crystal; space group; case; method; result; measured
InBP2; R3m; -; PET-OMat-S (machine-learned potential); "second-order elastic constant C44 46.35 GPa; VRH Poisson's ratio 0.268; empirical-model Hv 6.659 GPa; aggregate compressional wave velocity VP 5.716 km/s; shear sound speed (polycrystalline) 3.218 km/s; Debye temperature from elastic constants 404.6 K"; -
HfZr3S8; Cmmm; -; DFT-PBEsol; volume per atom 19 Å³/atom; -
hafnium vanadium selenide HfVSe4; -; atomically thin sheet, +1% biaxial strain in its plane; DFT-HSE06; magnetization M 0.2 Bohr magnetons per atom; -
Pb2HfTiO6; R3m; +1.5% biaxial strain in the (11-20) plane; DFT-PBEsol; "a-axis lattice constant 5.729 Å; lattice constant c 14.28 Å; density ρ 9.164 g/cm³; nearest-neighbor distance averaged over all atoms 2.055 Å; smallest first-neighbour distance of hafnium 1.999 Å; distance from hafnium to the furthest atom in its first coordination sphere 2.200 Å"; -
Zr2TiSiO8; I-4m2, #119; -; DFT-PBE; "harmonic mean of the directional hole effective masses 4.308 m_0; modulus of rigidity (Hill average) 71.12 GPa; polycrystalline Young's modulus (Hill) 190.2 GPa; second-order elastic constant C11 335.6 GPa; second-order elastic constant C12 82.03 GPa"; -
Cd3Hg3S4Se2; Cm, #8; -; DFT-PBEsol; "a-axis lattice constant 21.88 Å; lattice parameter b 4.205 Å; lattice constant c 6.845 Å; density ρ 6.461 g/cm³; nearest-neighbor distance averaged over all atoms 2.552 Å; β (conventional cell) 90.02 °"; -
titanium molybdenum nitride TiMoN2; P-3m1, #164; -; DFT-PBE; "density ρ 7.214 g/cm³; nearest-neighbor distance averaged over all atoms 2.146 Å; a-axis lattice constant 2.864 Å; lattice constant c 5.569 Å; ⟨dNN⟩ (Ti site, 6-fold coordination) 2.131 Å"; -
HfSiC2; P-4m2, #115; -; DFT-PBE; bulk modulus K 167 GPa; -
ordered AlP0.5As0.5; R3m, #160; +3% uniaxial strain along [0001]; r2SCAN+D4; volume per atom 22 Å³/atom; -
SrLa; Cmmm; -; DFT-PBEsol; ΔHf 0.2 eV atom⁻¹; -
Gd-Co compound GdCo5; P6/mmm, #191; -; DFT-PBEsol; magnetization M 2.3 Bohr magnetons per atom; saturation moment per atom = 0.267 μB (CaCu5 type)
rock-salt RbI; Fm-3m; -; GW (G0W0 from PBE); theoretical bandgap energy 6.1 eV; band gap = 6.1 eV (rocksalt)
diamond cubic Si; -; -; WC; volume per atom 20 Å³/atom; volume = 20.02 Å³/atom (298 K, diffraction)
BaHf2O5; C2/m; +2.25% uniaxial strain along [010], other dimensions held; HSE06@PBE; theoretical Eg (direct) 5.487 eV; -
Al4Ga2PNAs4; C222, #21; -; DFT-PBE; theoretical bandgap energy 0.3 eV; -
ordered Ga0.5Al0.5As0.5Sb0.5; Pmm2, #25; -; SevenNet-0 (machine-learned potential); ΔHf -0.3 eV atom⁻¹; -